Computed values

At the r2SCAN meta-GGA level, Rb2KP (space group Fm-3m, No. 225) shows a formation energy of -0.23 eV/atom.
At the HSE06 hybrid DFT level, AgPt4Sr (space group F-43m, No. 216) (lattice parameters set to CaPt4Ag values) shows a theoretical E_g of 0.00 eV.
Measurements on GeO2 (P42/mnm) find a volume of 9.26 Å³/atom (diffraction). At the r2SCAN+SOC level, GeO2 (space group Pbca) shows a volume of 9.7 Å3/atom.
At the DD-RSH-CAM level, Ga3Al2As2Sb3 (space group R3m) shows a theoretical E_g of 0.86 eV.
At the WC level, kesterite-type copper zinc tin sulfide shows a lowest ω_opt(Γ) (< 0 if imaginary) of 76.54 cm^-1.
At the r2SCAN meta-GGA level, AlTiSb (space group P4/nmm, No. 129) (lattice parameters set to TiGaSb values) shows an ab-plane electron-phonon resistivity at 300 K of 41.64 micro-ohm cm, an e-ph resistivity at 300 K (I ∥ c) of 94.09 micro-ohm cm, an EPC constant λ of 0.937 and an electron mean free path at 300 K of 2.619 nm.
At the SevenNet-0 (machine-learned potential) level, BiSbOS2 (space group Ima2, No. 46) (remark: without LO-TO splitting) shows an ω_max(Γ) of 453 cm^-1.
At the HSE06 hybrid DFT level, SrCuAsF (space group P4/nmm) (+3.38% shear strain between [100] and [001]) shows a lowest ω_opt(Γ) (< 0 if imaginary) of 63.50 cm^-1.
At the MACE-MPA-0 (machine-learned potential) level, Nb3Ta4 (space group I4/mmm, No. 139) shows a volume of 18.3 Å3/atom.
At the r2SCAN+D3(BJ)-ATM level, KAgPtF6 (space group P312) (remark: doubtful: it includes the strain energy of another functional's geometry) shows a formation energy of -1.89 eV/atom.
According to r2SCAN+D4+SOC, HgP2 (space group Pna21) has an electron band mass of 0.59 mₑ.
At the MACE-MPA-0 (machine-learned potential) level, YKSSe (space group R3m, No. 160) shows a volume of 28.0 Å3/atom.
According to PET-OMat-S (machine-learned potential), In3Al2LaTe6 (space group Cm, No. 8) has a volume of 32.2 Å3/atom.
At the DFT (PBEsol) level, Sc4SiSeS2 (space group P2/m) shows a density of states N(E) averaged over approximately E_F ± 0.2 eV of 0.389 states/eV per atom, a Hill shear modulus of 59.82 GPa, an E_VRH of 148.2 GPa, a ν_VRH of 0.239, a polycrystalline P-wave velocity of 6.631 km s⁻¹ and a speed of sound (shear waves, polycrystal) of 3.885 km s⁻¹.
According to HISS, Al3Ga4P3Sb4 (space group R3m, No. 160) (+2.25% shear deformation between [0001] and [1-100]) has a theoretical E_g of 0.50 eV.
At the HSE12 level, GaB2As3 (space group P3m1, No. 156) shows a volume of 16.4 Å3/atom.